Calculated properties

zinc-blende beryllium sulfide by DFT-LDA => volume 14 Å³ per atom
monoclinic FrCs$_{2}$I$_{3}$Br$_{6}$ [C2/m] by HSE06 hybrid DFT => computed band gap 2.9 eV
tetragonal rubidium tetrachlorozincate [I4/mmm], on the lattice of Rb2CdCl4 by v2-sregTM => computed smallest direct gap 3.913 eV
Pb2TiS3Se3 [P3m1] by DFT-LDA (remark: doubtful: it includes the strain energy of another functional's geometry) => formation energy -0.4 eV per atom
Ti2TaAl5 [Pmmm] by MS-PBEl => volume 16 Å³ per atom
Y2GaSi2 [P4/mbm] by DFT (PBEsol) => elastic constant C44 83.77 GPa, Poisson's ratio (Hill average) 0.226, longitudinal speed of sound in a polycrystal 5.532 km/s, transverse speed of sound in a polycrystal 3.291 km/s, elastic Debye temperature 400.7 K
LuPd2Sn [Fm-3m] by DFT (PBEsol) => lowest optical phonon at the zone centre (negative if imaginary) 77.99 cm⁻¹, electron-phonon coupling constant λ 0.767, electrons' mean free path at 300 K 4.034 nm; vs experiment: electron–phonon coupling constant = 0.58 (polycrystal, by McMillan's formula, inverted McMillan formula from Tc and the Debye temperature)
HfOsCoGa [F-43m] by revTPSS => formation energy -0.4 eV per atom
cubic K$_{2}$NaP [F$\bar{4}$3m] by HSE06 hybrid DFT => volume 27 Å³ per atom
Cu7In [Fm-3m] by HSE06 hybrid DFT => volume 13 Å³ per atom
NaCl-type hafnium carbide, +1.5% uniaxial strain along [110] by r2SCAN meta-GGA => density 12.54 g/cm³, mean distance to the nearest neighbour 2.314 Å, shortest distance from Hf to its first shell of neighbours 2.314 Å, longest distance from Hf to its first shell of neighbours 2.334 Å, mean transverse strain -0.278 %; vs experiment: unstrained HfC (Fm-3m): density = 12.6 g/cm³ (298 K)
monoclinic NiNb [P2$_{1}$/m] by HSE06 hybrid DFT => computed band gap 0.0 eV